| crystal | space group | case | functional | computed E_g [eV] | expt. |
|---|---|---|---|---|---|
| cubic ZIS | - | - | GLLB-SC | 2.64 | band gap = 2.0 eV (powder, UV-vis absorption edge) |
| AlInP2 | P3m1 | - | HSE06@PBE | 1.83 | Al0.5In0.5P (alloy, F-43m): smallest direct gap = 2.69 eV (film, 5 K) |
| AlGa2N3 | P3m1 | 33% unlike-species pairs, P3m1 ordering | r2SCANh | 3.66 | AlGa2N3 (alloy, P63mc): band gap = 4.09 eV (film, photoluminescence peak) |
| SrBrI | P3m1 | - | optB88-vdW | 3.91 | SrBrI (Pnma): optical gap = 5.7 eV (78 K) |
| GeBiSbTe4 | - | two-dimensional structure | HSE06 | 0.60 | - |
| Sn4Ge3 | C2/m | biaxial ε_∥ = +1.2%, (010) plane | PBE | 0.00 | - |
| NbTaP2 | Pmm2 | uniaxial strain ∥ [100]: +1%, transverse dimensions constant | LDA | 0.00 | - |
| scheelite lutetium orthovanadate | - | - | PW91 | 2.47 | LuVO4 (I41/amd): band gap = 3.79 eV (normal-incidence reflectance maximum) |
| Ag2BaPAs | I4mm | - | LDA | 0.00 | - |
| Sn3SiO8 | Cmmm | biaxial ε_∥ = +3%, (100) plane | PBE0@PBE | 3.02 | - |
| PtVSi | F-43m | - | PBE | 0.00 | - |
| MoWTe4 | P21/m | shear strain of +3% between the [100] and [010] directions | PBE+D3(BJ) | 0.00 | - |